When BiPS4 (Ibca) is measured, the volume is 24.13 Å³/atom (diffraction). According to PET-OMAD-S+D3(BJ) (machine-learned potential), BiPS4 (space group I-4) has a mean atomic volume of 22 Å^3/atom. At the PBE level, hexagonal perovskite CsMgCl3 (uniaxially strained by -0.75% along [0001]) shows a mean atomic volume of 30 Å^3/atom. According to AM05, CuIn2 (space group Fm-3m, #225) has a mean atomic volume of 21 Å^3/atom. According to PBE+D3(BJ), TiSSe (space group P-3m1, #164) has a mean atomic volume of 20 Å^3/atom. Experiment gives Pd (Fm-3m) a volume of 14.75 Å³/atom (diffraction). According to PBEsol, Pd (space group Fm-3m) has a mean atomic volume of 15 Å^3/atom. According to PET-OMat-S (machine-learned potential), GaBAsSb (space group R3m, #160) has a mean atomic volume of 21 Å^3/atom. At the PBE level, Pt2GeSi (space group Pmm2, #25) shows a mean atomic volume of 17 Å^3/atom. In experiments on LaScO3 (Pnma) at ambient pressure, the volume is 13.31 Å³/atom (diffraction). According to PET-OMAD-S (machine-learned potential), LaScO3 (space group P3m1, #156) (pressurized to 1.5 GPa) (remark: doubtful: it relaxed to a cell whose proportions differ from the given one's by over 8%) has a mean atomic volume of 13 Å^3/atom. At the LDA level, Sc2Ge2Te5 (space group P-3m1, #164) (biaxially strained by -0.75% in the (0001) plane) shows a mean atomic volume of 27 Å^3/atom. Measurements on WN (P-6m2) find a volume of 10.23 Å³/atom (diffraction). According to PET-MAD-S 1.6 (machine-learned potential), WN (space group P63mc, #186) has a mean atomic volume of 12 Å^3/atom. According to LDA, CoNi4Si10 (space group R-3m, #166) has a mean atomic volume of 13 Å^3/atom. At the MACE-MPA-0 (machine-learned potential) level, Fe7CoNi6 (space group P4/mmm) (+1.2% uniaxial strain along [001]) shows a mean atomic volume of 11 Å^3/atom. According to PBEsol, BiTe3 (space group R3m, #160) has a mean atomic volume of 31 Å^3/atom. In experiments on ScAlO3 (Pnma) at ambient pressure, the volume is 9.30 Å³/atom (diffraction). According to revPBE, ScAlO3 (space group R32) (at 4 GPa) has a mean atomic volume of 10 Å^3/atom. According to RPBE+D3, GeSSe (space group P3m1) (-0.8% biaxial strain in the (0001) plane) has a mean atomic volume of 22 Å^3/atom. At the PBEsol level, Ba3LaTaAl3O12 (space group Amm2, #38) shows a mean atomic volume of 12 Å^3/atom.